Simulation summary

Q: What does r²SCAN+rVV10 give for TlHg2SbTe4 (P-3m1)?
A: The average volume per atom is 34.4 Å³ per atom.

Q: What does r²SCAN give for Cs3N2Br9 (Cm)?
A: The average volume per atom is 40.9 Å³ per atom.

Task: estimate the LDA result for ZrCl (P-3m1).
Answer: average volume per atom 20.9 Å³ per atom
When ZrCl (R-3m) is measured, the volume is 22.37 Å³/atom (diffraction).

Task: estimate the r²SCAN result for LiPt2In (I4/mmm).
Answer: average volume per atom 15.5 Å³ per atom

Q: What does r²SCAN+D4 give for SiHF3 (C2/m)?
A: The average volume per atom is 14.4 Å³ per atom.

Q: What does r²SCAN+U give for Rb2TiO3 (Cmcm) (no spin)?
A: The average volume per atom is 21.0 Å³ per atom.

Task: estimate the GGA-PBEsol result for Sr2Ta2O7 (Cmc21).
Answer: average volume per atom 13.9 Å³ per atom
Experiment gives it a volume of 13.84 Å³/atom (diffraction).

Task: estimate the GGA-PBE result for PtAl (P6_3/mmc).
Answer: average volume per atom 17.0 Å³ per atom

Task: estimate the r²SCAN+rVV10 result for ordered Cs0.5Rb0.5H (R-3m).
Answer: average volume per atom 28.7 Å³ per atom

Q: What does r²SCAN give for CaSO4 (I-42m)?
A: The average volume per atom is 12.5 Å³ per atom.
Experiment gives CaSO4 (Cmcm) a volume of 12.72 Å³/atom (diffraction).

Q: What does r²SCAN+U give for MnV2O5 (Cmcm)?
A: The average volume per atom is 13.2 Å³ per atom.

Q: What does r²SCAN give for Mn2OBr2 (Fddd)?
A: The average volume per atom is 19.7 Å³ per atom.

Task: estimate the r²SCAN result for Ba2SrSb2 (P3m1).
Answer: average volume per atom 43.0 Å³ per atom

Q: What does r²SCAN+U give for Cs3YFe2O6 (P-3m1)?
A: The average volume per atom is 21.7 Å³ per atom.

Q: What does r²SCAN give for Er2CoGe2 (C2/m)?
A: The average volume per atom is 19.1 Å³ per atom.

Q: What does r²SCAN give for KH3CO (P2_1/m)?
A: The average volume per atom is 11.1 Å³ per atom.